| compound | space group | functional | result | lab value |
|---|---|---|---|---|
| caesium hexafluorohafnate | P-3m1, trigonal | vdW-DF-cx | theoretical Eg (direct) 7.57 eV | - |
| C14 Laves phase NbFe2 | - | r2SCAN | atomization energy per atom 5.28 eV/atom | - |
| K2EuSiSe5 | P21/c | PBEsol | cell length a 11.570 Å; b-axis lattice constant 9.756 Å; c lattice constant 8.746 Å; ∠(a, c) 90.53 degrees | - |
| xenotime thulium(III) phosphate | - | PBEsol | isotropic modulus of rigidity 72.5 GPa; E (polycrystalline average) 189 GPa; polycrystalline Poisson's ratio ν 0.302; C11 296 GPa; C12 34.5 GPa; C13 104 GPa | Young's modulus 162 GPa (polycrystal, 98% dense), Poisson's ratio 0.303 (polycrystal, 98% dense) |